We ran r²SCAN+rVV10 on Ba₂AgP in #166 and found that its atomic volume is 37.7 Å³ per atom.
We ran r²SCAN+rVV10 on LiBeP in #216 and found that its computed direct band gap is 3.13 eV.
When Si3C13 in P2 is calculated with r²SCAN+rVV10, the total magnetic moment per atom is 0.00 μB/atom.
When the NaBiTe₂ (1 0 0) surface in #227 is calculated with r2SCAN meta-GGA, the E_surf is 0.23 J/m^2.
When K₂MgH₄ in #139 is calculated with HSE06 hybrid DFT, the computed direct band gap is 4.96 eV.
When YTh2H6 in Immm (spin-orbit: if heavy) is calculated with the Boltzmann equation for a metal (r²SCAN, scaled by Ziman's formula, with PBEsol's spin-orbit correction), the Ziman resistivity ρe-ph at T = 77 K (r²SCAN plus SOC correction, if any) is 1.70 uOhm cm.
When RbAg₃Au₂ in #191 is calculated with r2SCAN meta-GGA, the atomic volume is 22.4 Å³ per atom.
When RuPdAl2 in P4/mmm is calculated with r2SCAN meta-GGA, the modulus of rigidity (G) is 113 GPa and the modulus of elasticity is 285 GPa.
When Sr₄YRh₅Al₂₀Si₁₀ in #83 is calculated with r2SCAN meta-GGA, the modulus of rigidity (G) is 56 GPa and the modulus of elasticity is 142 GPa.
We ran r²SCAN with spin-orbit coupling on ordered Cd₀.₅Zn₀.₅I₂ in #110 and found that its r2SCAN Rashba fraction of the CBM spin texture is 100 %, its fraction of the CBM spin texture along a single axis (r2SCAN) is 50 %, its r2SCAN overall share of conduction-band-edge spins along a single axis is 50 % and its ΔE_valley (VBM, r2SCAN) is 0.000 meV.
We ran r²SCAN+rVV10 on Ag₆TlSe in #63 and found that its decomposition energy (negative if stable) is 19 meV atom⁻¹ and its total density of states (TDOS) at EF is 0.21 per eV per atom.
When Mg3H4O in P3m1 (temperature: 300) is calculated with r²SCAN+rVV10, the r2SCAN BTE lattice thermal conductivity along c at 300 K is 1.00 W/mK.
We ran DD-RSH-CAM with spin-orbit coupling on Bi₄Au₂O₉ in #114 and found that its computed DD-RSH-CAM minimum direct gap minus fundamental gap is 0.35 eV.
When CaCo₂As₂ in #139 is calculated with DFT (PBEsol), the mean spin polarisation of the phonon-limited current is -6 %, the phonon-limited current spin polarization P, maximized over direction is 12 %, the abs(mean current spin polarization), e–ph scattering only is 6 % and the phonon-limited resistivity along the most conductive direction at 300 K is 17.04 uOhm cm.
We ran r²SCAN+rVV10 on BiScTe₃ in #160 and found that its BTE-calculated LTC along the a axis at 300 K using r2SCAN is 3.03 W/mK, its r2SCAN lattice thermal conductivity κL in the b direction at 300 K from the phonon Boltzmann equation is 3.03 W/mK, its r2SCAN BTE lattice thermal conductivity along c at 300 K is 0.98 W/mK, its phonon mean free path at 50% cumulative lattice thermal conductivity at 300 K (BTE, r2SCAN) is 36.5 nm, its directionally averaged lattice thermal conductivity κl at 300 K for a monoisotopic composition (Peierls–Boltzmann equation, r2SCAN) is 2.37 W/mK and its Γ_4ph/Γ_total of heat-carrying phonons at 300 K (r2SCAN, BTE) is 7.5 %.
We ran r²SCAN+rVV10 on K₄In₃AlP₄ in #6 and found that its atomic volume is 27.7 Å³ per atom.
We ran vdW-DF-cx on Lu2ZrS5 in Pnma and found that its total magnetic moment per atom is 0.00 μB/atom.
We ran r2SCAN meta-GGA on SrMg₃Zn₂ in #191 and found that its atomic volume is 23.6 Å³ per atom.
We ran r2SCAN meta-GGA on MgB₂C₂ in #60 and found that its modulus of rigidity (G) is 111 GPa and its modulus of elasticity is 272 GPa.
We ran r2SCAN meta-GGA on Y7ScO12 in C2/c and found that its computed band-gap energy is 4.53 eV.
We ran r2SCAN meta-GGA on PbCdF₆ in #148 and found that its atomic volume is 15.6 Å³ per atom.
We ran DFT (PBEsol) on the Pd₃Pb₂Sb (112̄0) surface in #194 and found that its work function φ is 4.47 eV.
When the (20-1) surface of Li3NiIr5Zn in Cm (no spin) is calculated with DFT (PBEsol), the E_surf is 1.88 J/m^2.
When Cs₂Sn₅Si₃B₁₆N₁₆F₂₄ in #1 is calculated with HSE06 hybrid DFT (remark: without LO-TO splitting), the highest-frequency Γ mode without LO–TO splitting is 1547 cm-1.
When ordered AgGa₀.₅Al₁.₅ in #164 is calculated with r2SCAN meta-GGA, the atomic volume is 16.5 Å³ per atom.
When wurtzite AlAs in #186 is calculated with r2SCAN meta-GGA, the atomic volume is 22.9 Å³ per atom. When AlAs (F-43m) is measured, the volume is 22.67 Å³/atom (diffraction).
When Hf₃AsSe₂ in #189 is calculated with r²SCAN+rVV10, the atomic volume is 19.3 Å³ per atom.
When SrHg3Ti4O12 in R-3 is calculated with G₀W₀@r²SCAN, before the exciton, the computed fundamental gap from G0W0 without electron–hole interaction is 3.69 eV.
We ran r²SCAN+rVV10 on the SiPF₇ (011̄1) surface in #160 and found that its E_surf is 0.10 J/m^2.
When Ca2Sn in Pnma is calculated with r2SCAN meta-GGA, the density is 3.45 g/cm3, the decomposition energy (negative if stable) is -64 meV atom⁻¹ and the cohesive energy is 3.24 eV per atom. Experiment gives Ca2Sn (Pnma) a density of 3.47 g/cm³ (single crystal, 273 K).
We ran phonons alone in r²SCAN, at 300 K on ZrN in #194 and found that its mean free path of conduction electrons at 300 K with the r2SCAN meta-GGA is 17.4 nm.
When A15 Mo3Ge in Pm-3n is calculated with DFT (PBEsol), the E_f is -0.20 eV per atom. In the lab, it shows a formation enthalpy of -21 kJ/mol.